First-principles data

MgZn2S3 in P3m1, Te replacing S (TeS) (site 5 of 6), site fraction 1/24 by DFT (PBEsol) => lattice parameter along the a axis 3.867 Å, lattice constant c 19.11 Å, avg. dopant–NN distance (4 neighbors) 2.608 Å, per-atom volume change ΔV/V0 1.638 %
Ti2O (dititanium oxide), (10-10)-oriented slab, with a thickness of about 10 Å by DFT (PBE) => lattice parameter along the a axis 2.980 Å, b-axis lattice constant 4.808 Å, average nearest-neighbor distance 2.081 Å, vertical distance between the top and bottom atoms 9.022 Å
ordered Sn0.125Si0.875 in P-43m, C replacing Si (CSi) (next to 3 Si and 1 Sn), site fraction 1/28 by DFT (PBE) => lattice parameter along the a axis 5.541 Å, avg. dopant–NN distance (4 neighbors) 2.071 Å, per-atom volume change ΔV/V0 -3.707 %
In (indium) in Im-3m, substitutional As (AsIn), site fraction 1/32 by DFT (PBE) => lattice parameter along the a axis 3.802 Å, avg. dopant–NN distance (8 neighbors) 3.075 Å, per-atom volume change ΔV/V0 -0.656 %
HfTa2Mo2C5 in C2/m by DFT (PBE) => lattice parameter along the a axis 10.55 Å, b-axis lattice constant 3.142 Å, lattice constant c 7.738 Å
W2Se3S in Cm by PBE+D3(BJ) => lattice parameter along the a axis 11.26 Å, b-axis lattice constant 6.501 Å, lattice constant c 7.345 Å, mass per unit volume 9.116 g/cm3, average nearest-neighbor distance 2.470 Å, interaxial angle β in the conventional cell 120.4 deg
InAlN2 in P3m1 by DFT (PBEsol) => lattice parameter along the a axis 3.307 Å, lattice constant c 5.447 Å, mass per unit volume 5.467 g/cm3, average nearest-neighbor distance 1.953 Å, average distance d_avg from Al to the 4 nearest atoms 1.955 Å
ordered Ge1.5Si1.5N4 in R3, O replacing N (ON) (next to 3 Si), site fraction 1/16 by DFT (PBE) => lattice parameter along the a axis 9.516 Å, lattice constant c 5.815 Å, avg. dopant–NN distance (3 neighbors) 1.904 Å, per-atom volume change ΔV/V0 1.948 %
ordered Zr0.5Ti0.5Si in Pmn21 by DFT (PBE) => lattice parameter along the a axis 3.728 Å, b-axis lattice constant 6.772 Å, lattice constant c 5.183 Å, mass per unit volume 4.956 g/cm3, average nearest-neighbor distance 2.545 Å, smallest interatomic separation 2.443 Å
wurtzite AlP in P63mc, Mg substituting for Al, 1 in 18 by DFT (PBEsol) => lattice parameter along the a axis 3.878 Å, lattice constant c 6.361 Å, avg. dopant–NN distance (4 neighbors) 2.488 Å, per-atom volume change ΔV/V0 0.868 %
ordered In0.5Ga0.5As0.5Sb0.5 in R3m, Si replacing Ga (SiGa), site fraction 1/7 by DFT (PBEsol) => lattice parameter along the a axis 4.336 Å, lattice constant c 21.16 Å, avg. dopant–NN distance (4 neighbors) 2.534 Å, per-atom volume change ΔV/V0 0.417 %
Pt7Au in Fm-3m, Pd substituting for Pt (next to 2 Au and 10 Pt), 3.57% Pd by DFT (PBEsol) => lattice parameter along the a axis 7.870 Å, avg. dopant–NN distance (12 neighbors) 2.780 Å, per-atom volume change ΔV/V0 -0.130 %
MgS (magnesium sulphide) in P63mc, Sb replacing S (SbS) (site 3 of 4), Sb doping level: 3.12% by DFT (PBEsol) => lattice parameter along the a axis 4.008 Å, lattice constant c 26.27 Å, avg. dopant–NN distance (4 neighbors) 2.724 Å, per-atom volume change ΔV/V0 1.308 %
monoclinic strontium dicarbide by r2SCAN meta-GGA => lattice parameter along the a axis 7.048 Å, b-axis lattice constant 4.461 Å, lattice constant c 7.716 Å; vs measured: a = 7.045, b = 4.468, c = 7.684 Å (powder X-ray diffraction, on the paper's own axes)
In3GaSe4 in P3m1, Sn substituting for Ga, 1 in 4 by PBE+D3(BJ) => lattice parameter along the a axis 3.992 Å, lattice constant c 16.59 Å, avg. dopant–NN distance (4 neighbors) 2.754 Å, per-atom volume change ΔV/V0 1.598 %
ZnSnBi2 in R3m by DFT (PBE) => lattice parameter along the a axis 4.684 Å, lattice constant c 22.63 Å